Simulation summary

| formula | space group | case | method | remark | calculated smallest direct gap [eV] | expt. |
|---|---|---|---|---|---|---|
| CdHgZr$_2$S$_6$ | #155 | - | PBE0@PBE | - | 2.996 | - |
| ordered ZnS$_{0.5}$Te$_{0.5}$ | #156 | (11$\bar{2}$0) plane strained biaxially by -1.5% | DFT (PBEsol) | - | 0.185 | - |
| Pb$_2$HfSnO$_6$ | #123 | - | DFT (PBE) | - | 2.470 | - |
| wurtzite GaP | P63mc | - | GW (G0W0@PBE) | - | 2.020 | GaP (P63mc): band gap 2.19 eV (nanostructure, film, 10 K, photoluminescence excitation) |
| ordered Ge$_{2.5}$Si$_{0.5}$N$_4$ | #6 | - | DFT-LDA | - | 2.578 | - |
| CTiO$_4$ | #216 | - | GW (G0W0@PBE) | - | 6.437 | - |
| ordered Sn$_{0.5}$Si$_{0.5}$O$_2$ | #7 | - | HSE06@PBE | - | 4.484 | - |
| In2PAs | Pmn21 | +2.25% shear strain between [010] and [001] | hybrid DFT (HSE06) | - | 0.904 | - |
| Rb$_2$LuAgI$_6$ | #225 | - | PBE+D3 | - | 2.295 | - |
| hexagonal tungsten disilicide | #180 | +2.25% (10$\bar{1}$0) biaxial strain, out-of-plane dimension fixed | PW91 | doubtful: the gap is so narrow that the bands may be crossed or inverted | 0.594 | - |
| ZnGaPS | #160 | - | HSE06@PBE | - | 2.784 | - |
| ordered Sn$_{0.1}$Si$_{0.4}$Ge$_{0.5}$ | #82 | +0.5% [001] uniaxial strain | AM05 | - | 1.234 | - |